| compound | space group | expt. | method | volume per atom [Å^3/atom] |
|---|---|---|---|---|
| triclinic Bi3Sb2Se2 | P-1 | - | r2SCAN meta-GGA | 32.4 |
| tetragonal Na2MgSnSe4 | I-4 | - | PET-OMAD-S (machine-learned potential) | 28.6 |
| monoclinic Au2ZnAgPd4In4 | Cm | - | DFT (PBEsol) | 16.9 |
| orthorhombic La2Ni2GeP | Amm2 | - | DFT (PBEsol) | 19.5 |
| IrPt6Ag | P4/mmm | - | DFT (PBEsol) | 15.0 |
| tetragonal MgTi2Ga2 | P4/mbm | - | SevenNet-0 (machine-learned potential) | 17.3 |
| orthorhombic Co3IrAl3Ga | Pmmm | - | PET-OMat-S (machine-learned potential) | 12.3 |
| orthorhombic ZrSe5 | Cmcm | - | r²SCAN+D3(BJ) | 26.2 |
| monoclinic Fr4HgAsP | P2_1/m | - | PET-MAD-S 1.6 (machine-learned potential) | 46.8 |
| rhombohedral Na3WO3F3 | R3 | - | PET-MAD-S 1.6 (machine-learned potential) | 13.2 |
| monoclinic La2Ni2Ga | C2/c | - | PET-OMat-S (machine-learned potential) | 20.8 |
| L-LiTa3O8 | - | LiTa3O8 (C2/c): volume 11.41 Å³/atom (diffraction) | vdW-DF-cx | 11.4 |
| rhombohedral Mg4PdPtCu6 | R-3m | - | DFT (PBEsol) | 14.5 |
| cubic Ba6ZrO8 | Fm-3m | - | r2SCAN meta-GGA | 20.8 |
| tetragonal ordered Ba0.5Ca0.5AgTeF | P4mm | - | r2SCAN meta-GGA | 23.0 |
| monoclinic ordered CdTe0.25Se0.5S0.25 | Pm | - | Stillinger-Weber (force field) | 28.4 |